Calculated properties

According to r2SCAN+U, the monoclinic Fe7ZnSi4O16 (001) surface (Cm, no. 8) has an E_ads(H2O) on a metal or metalloid ion of -1.04 eV, an E_ads(NH3) on a metal or metalloid ion of -1.26 eV and a relative energy of adsorption ΔEad(H2O) − ΔEad(NH3) at a surface metal or metalloid ion of 0.22 eV.
According to DFT (r2SCAN), Na3AlO2 (P-3m1) has a volume per atom of 15 Å^3/atom.
According to HSE06 with spin-orbit coupling where it matters, over all directions, monoclinic Zn3Mg4O7 (C2/m, no. 12) has an electron effective mass of 0.32 m₀.
According to DFT (r2SCAN), orthorhombic YCa3S4 (Pmmm, no. 47) has a total magnetic moment per atom of 0.0 μB per atom.
According to DFT (r2SCAN), the (211) surface of HfZr2Ge (P42/n) has a surface energy of 1.9 J/m^2.
At the DFT (r2SCAN) level, the (001) surface of Sr16PdSn7O30(O2) (Pm) shows a surface energy of 0.8 J/m^2.
At the r2SCAN+rVV10 level, trigonal Sn5In2Ni9K2 (P-3m1, no. 164) shows an enthalpy of formation of -0.2 eV per atom.
According to hybrid DFT (HSE06), orthorhombic CaRb2Se2 (Ibam, no. 72) has a theoretical energy gap of 3.1 eV.
According to r2SCAN+rVV10, triclinic Sn11AlPt12Te12 (P1, no. 1) has a total magnetic moment per atom of 0.0 μB per atom.
According to DFT (r2SCAN), the (001) surface of AgPd7O12 (P2/m) (slab: large) has an OH adsorption energy (r2SCAN) of 0.84 eV, an OOH adsorption energy (r2SCAN) of 3.97 eV and a ΔEad(OH) − ΔEad(OOH) from DFT with r²SCAN of -3.13 eV.
At the DFT (r2SCAN) level, rhombohedral V2ScO4 (R3m, no. 160) shows an enthalpy of formation of -2.9 eV per atom.
Experiment gives WTe2 (Pmn21) a band gap of 0.07 eV (nanostructure, 1 layer, micro-focus laser ARPES at 30-40 K). At the hybrid DFT (HSE06) level, rhombohedral WTe2 (R3m, no. 160) shows a theoretical energy gap of 1.4 eV.
At the DFT (r2SCAN) level, BeGaSiN3 (Pna21) shows an electron effective mass of 0.40 m₀.
At the DFT (r2SCAN) level, Rb3CuSi4 (Pmmn) shows an enthalpy of formation of -0.1 eV per atom.
According to DFT (r2SCAN), the (221) surface of MgTaOsIr (F-43m) (remark: may be polar) has a surface energy of 3.1 J/m^2.
According to the study of adsorption in HSE06+D4 (starting from r2SCAN's structures), the trigonal Ta3C2S2 (0001) surface (P-3m1, no. 164) has a HSE06-D4 Ead of H of 0.34 eV.
At the DFT-PBEsol level, tetragonal HfZnBa2GeO3 (P4/nmm, no. 129) shows a total magnetic moment per atom of 0.0 μB per atom.
At the hybrid DFT (HSE06) level, MnAs2O6 (P-31m) shows a theoretical energy gap of 3.6 eV.
At the DFT (r2SCAN) level, the orthorhombic ZnNi2Ge3 (311) surface (C2221, no. 20) (treated as non-magnetic) shows a surface energy of 1.2 J/m^2.
According to r2SCAN with independent particles and HSE06's gap, at long wavelengths, Be4WN4 (P3m1) (gap: HSE06, wavelength: 589, thickness: 500) has a n(0) (IPA) of 2.65 and a zero-frequency birefringence at the independent-particle level of 0.331.
At the HSE06 with spin-orbit coupling where it matters, at 300 K level, orthorhombic BeSiN2 (Pbam, no. 55) shows a density of states effective mass for electrons mde with the HSE06 hybrid functional of 0.79 m₀.
At the r2SCAN+rVV10 level, tetragonal Sn4Mg4Cu11SbPo4Te16 (I-42m, no. 121) shows a total magnetic moment per atom of 0.0 μB per atom.
At the DFT-PBEsol level, rhombohedral ZrYAs2 (R-3m, no. 166) shows a volume per atom of 21 Å^3/atom.
According to hybrid DFT (HSE06), orthorhombic AlLa12Ge8Si3 (Amm2, no. 38) has a theoretical energy gap of 0.0 eV.
At the DFT (r2SCAN) level, monoclinic Ba5Zn2B4O12F2 (C2/c, no. 15) shows a bulk modulus B0 of 70 GPa.
According to DFT (r2SCAN), hexagonal Cr2Ti3Si3 (P63/mcm, no. 193) has a mean E_vac for a set of vacancies of 2.28 eV.
At the DFT (r2SCAN) level, the (110) surface of YHfAu6 (P21/m) shows a surface energy of 1.1 J/m^2.
According to DFT (r2SCAN), a neutral Co vacancy in rhombohedral Al25Cu6Co21Ge2 (R-3m, no. 166) has a total magnetic moment change ΔM upon vacancy formation of 0.39 μB.
At the DFT (r2SCAN) level, Mg9Zn10SnTe20 (I-4) shows a total magnetic moment per atom of 0.0 μB per atom.
According to DFT (r2SCAN), triclinic NiAgO2 (P1, no. 1) has a shear modulus of 33 GPa and a Young's modulus of elasticity of 88 GPa.
At the hybrid DFT (HSE06) level, hexagonal NbNaTe2 (P63/mmc, no. 194) shows a theoretical min. direct gap of 1.18 eV and a theoretical band gap with SOC of 0.77 eV.
At the DFT (r2SCAN) level, the orthorhombic AuCsTe (001) surface (Pmma, no. 51) shows an IP of 3.6 eV.